Computed values

Within vdW-DF2, a 2D form of NiClI (-1% in-plane biaxial strain) is found to have a max. atomic spin moment ms of 1.382 μ_B, an E_strain of 1.385 meV/atom and an average in-plane stress (tensile positive) of -0.539 N/m.
Within PBEsol, Sn2Zn2Ba in P4/nmm (ε_biax = -1% in the (001) plane) is found to have a volume of 24.7 Å³ per atom. When unstrained Sn2Zn2Ba (P4/nmm) is measured, the volume is 24.92 Å³/atom (diffraction).
TaBe12 in I4/mmm (ε_biax = +4.5% in the (100) plane) was studied in PBEsol, where its cell length c equals 4.388 angstrom, its mass density equals 3.950 g/cm^3, its mean distance to the closest neighbouring atom equals 2.206 angstrom, its smallest first-neighbour distance of tantalum equals 2.537 angstrom, its d_max from Ta to its first coordination shell equals 2.852 angstrom and its (100) out-of-plane strain equals -0.755 %. Experimentally, unstrained TaBe12 (I4/mmm) has a density of 4.18 g/cm³ (given as specific gravity). Experimentally, unstrained TaBe12 (ThMn12 type, I4/mmm) has a = 7.334, c = 4.267 Å.
Within HSE06, Zr2SrBaO6 in Cmmm is found to have a calculated band gap of 4.65 eV.
ottemannite Sn2S3 was studied in HSEsol, where its calculated band gap equals 1.07 eV. When it is measured, the band gap is 1.09 eV.
ZrHfSi2O8 in Amm2 was studied in GW (G0W0 from PBE), where its calculated band gap equals 4.63 eV.
Within LDA, fcc Au is found to have a C44 of 40.11 GPa. Experimentally, it has a C44 of 42 GPa (fcc, 298 K).
Ta2NbN3 in Imm2 was studied in r2SCAN, where its calculated band gap equals 0.00 eV.
TiTaN2 in P-6 was studied in MACE-MPA-0 (machine-learned potential), where its lowest zone-centre optic mode frequency (negative when imaginary) equals 98.65 1/cm.
Within AM05, Ga2BaAs2 in P21/c is found to have a calculated lowest direct bandgap of 1.351 eV.
GaB5N4P2 in Amm2 was studied in HSE06@PBE, where its calculated band gap equals 1.52 eV.
Within HSE06@PBE, orthorhombic perovskite NbKO3 ([100] axis strained by +2%, remaining dimensions unchanged) is found to have a calculated lowest direct bandgap of 4.775 eV.
Zr2SrBa3O8 in Amm2 was studied in HSE06@PBE, where its calculated band gap equals 5.06 eV.
Within PET-OMat-S (machine-learned potential), rutile RuO2 (remark: without LO-TO splitting) is found to have a highest phonon wavenumber at q = 0 (without LO–TO splitting) of 668 1/cm. Measurements on it find a highest zone-centre phonon of 716 cm⁻¹ (rutile, single crystal, B2g, highest of Raman-active modes only, Raman scattering).
GaInS2 in P-6m2 (pressurized to 2 GPa) was studied in PBE+D3(BJ), where its relative volume variation equals -5.295 %.
Within LDA, Ca2MgH4Bi2O10 in P-1 (remark: doubtful: it includes the strain energy of another functional's geometry) is found to have a ΔEf of -1.85 eV per atom.
Zn2Cd4S5Te in P3m1 (pressurized to 2 GPa) was studied in Stillinger-Weber (force field), where its lowest zone-centre optic mode frequency (negative when imaginary) equals 42.28 1/cm.
Within HSE06@PBE, ZnMg5S6 in Cmmm is found to have a calculated band gap of 2.28 eV.
Within GFN1-xTB (tight binding), zinc-blende AlP (ε_biax = -1.2% in the (110) plane) (remark: without LO-TO splitting) is found to have a highest phonon wavenumber at q = 0 (without LO–TO splitting) of 385 1/cm. As measured, unstrained AlP (sphalerite, F-43m) has a zone-centre TO phonon of 439 cm⁻¹ (298 K).
Within PBE+D4, LiBSeTe in Pmm2 (using the LiBSTe cell parameters) is found to have a near-Fermi-level density of states (DOS, window half-width ≈ 0.2 eV) of 0.165 states/eV per atom and an average Fermi velocity of 9.766 10⁵ m/s.
Within PET-OMat-S (machine-learned potential), Ga2Al3P3As2 in R3m is found to have a ΔEf of -0.49 eV per atom.
TaNbAsP in Imm2 (+3% uniaxial strain along [100], other dimensions held) was studied in PBEsol, where its mean distance to the closest neighbouring atom equals 2.568 angstrom, its smallest first-neighbour distance of phosphorus equals 2.540 angstrom and its d_max from P to its first coordination shell equals 2.579 angstrom.
SnSi3O8 in C2 was studied in MACE-MPA-0+D3(BJ) (machine-learned potential), where its lowest zone-centre optic mode frequency (negative when imaginary) equals 74.27 1/cm.
Within PET-OMat-S (machine-learned potential), wurtzite MgO is found to have a volume of 12.2 Å³ per atom. Experiment gives MgO (Fm-3m) a volume of 9.34 Å³/atom (diffraction).
Within PBEsol, VTi2ZrSi4 in Pmmm is found to have an a of 3.587 angstrom, a b-axis lattice constant of 4.301 angstrom, a cell length c of 7.586 angstrom, a mass density of 4.970 g/cm^3, a mean distance to the closest neighbouring atom of 2.574 angstrom and a smallest first-neighbour distance of titanium of 2.530 angstrom.
Within PBE, VAu2CS in P-6m2 (using the Tl2VCS cell parameters) is found to have a mean distance to the closest neighbouring atom of 2.474 angstrom and a ⟨d⟩ from the Au site to its 4 NNs of 2.791 angstrom.
Within PBEsol, Ta2NbTiN4 in P3m1 (+1% biaxial strain in the (0001) plane) is found to have a (0001) out-of-plane strain of -0.517 %.
Within PBE, Au3TlNI in P3m1 is found to have a calculated band gap of 0.37 eV.
Within TPSS, GeSi3C3Sn in Pmm2 (-3% uniaxial strain parallel to [100]) is found to have a near-Fermi-level density of states (DOS, window half-width ≈ 0.2 eV) of 0.157 states/eV per atom.
PtCoRuSi6 in Imm2 (ε_biax = +1.5% in the (100) plane) was studied in LAK, where its near-Fermi-level density of states (DOS, window half-width ≈ 0.2 eV) equals 0.175 states/eV per atom, its E_strain equals 6.097 meV/atom and its half-trace of the in-plane stress tensor (compression negative) equals 4.743 GPa.
brookite TiO2 in Pbca (ε_biax = +1.5% in the (100) plane) was studied in SevenNet-0 (machine-learned potential), where its volume equals 11.2 Å³ per atom. In experiments on unstrained TiO2 (Pbca), the volume is 10.72 Å³/atom (diffraction).
Within PBEsol, WC-type WN (-0.75% uniaxial strain parallel to [11-20]) is found to have a near-Fermi-level density of states (DOS, window half-width ≈ 0.2 eV) of 0.492 states/eV per atom, an average Fermi velocity of 7.307 10⁵ m/s, an E_strain of 0.978 meV/atom and a longitudinal stress in uniaxial tension (+) or compression (−) of -4.187 GPa.